{"compound": "Cu₂InGaTe₂Se₂", "space_group": "Fmm2", "method": "SevenNet-l3i5 (machine-learned potential)", "V/N [Å^3/atom]": 26.6}
{"compound": "orthorhombic copper metagermanate", "method": "PBEsol+D3(BJ)", "remark": "not the ground state", "net magnetization [μ_B/atom]": 0.12}
{"compound": "Ba₂ZrGeO₆", "space_group": "Fm3̄m", "method": "HSE06", "calculated direct band gap [eV]": 5.757}
{"compound": "SrMg₂BiSb", "space_group": "Cmcm", "method": "HSE06", "remark": "doubtful: the cell and its end members may not have kept one structure", "E_mix (ref. SrMg₂Bi₂ and SrMg₂Sb₂, both I4/mmm) [meV atom⁻¹]": 1.362}
{"compound": "Sr₂HfTe₄", "space_group": "Pbam", "method": "GGA-PBEsol", "remark": "doubtful: the gap is so narrow that the bands may be inverted", "electron effective mass [m0]": 0.36}
{"compound": "PbSi7C2Ge6", "space_group": "Imm2", "system": "-0.8% uniaxial strain along [001]", "method": "GGA-PBEsol", "lowest Γ-point phonon frequency excluding acoustic modes (imaginary reported as negative) [1/cm]": 20.72}
{"compound": "C3Ge2Si", "space_group": "P3m1", "method": "GGA-PBEsol", "V/N [Å^3/atom]": 11.4}
{"compound": "Sn₃GeSi₆", "space_group": "R3m", "system": "sheared by +3.38% between the [0001] and [112̄0] axes", "method": "HSE06", "calculated VBM–CBM gap [eV]": 0.38}
{"compound": "SrMg₃La₂", "space_group": "P4/mmm", "method": "sX-LDA", "calculated VBM–CBM gap [eV]": 0.00}
{"compound": "Ba₂WO₅", "space_group": "Pnma", "system": "+3% [001] uniaxial strain", "method": "HSE06", "calculated VBM–CBM gap [eV]": 4.26, "experiment": "unstrained Ba2WO5 (Pnma): band gap = 3.9 eV (powder, UV-vis diffuse reflectance)"}
{"compound": "TaIr2Cu", "space_group": "P4/mmm", "system": "on the lattice of TaCo2Cu", "method": "HSE06", "electronic DOS in a window of about ±0.2 eV centered on the Fermi energy [states/eV per atom]": 0.108}
{"compound": "Ca₂AgIn", "space_group": "P4/mmm", "method": "GGA-PBEsol", "V/N [Å^3/atom]": 25.8}
{"compound": "BaAuH₃", "space_group": "R3m", "method": "LDA", "B0 [GPa]": 36}
{"compound": "Ti4ZrRh", "space_group": "P4/mmm", "method": "r²SCAN", "ρ(300 K) [μΩ-cm]": 40.8}
{"compound": "PbMgSSe", "space_group": "C2/m", "method": "LDA", "V/N [Å^3/atom]": 22.3}
{"compound": "HfNbO4", "space_group": "I-4m2", "system": "at 16 GPa", "method": "GGA-PBEsol", "V/N [Å^3/atom]": 11.9}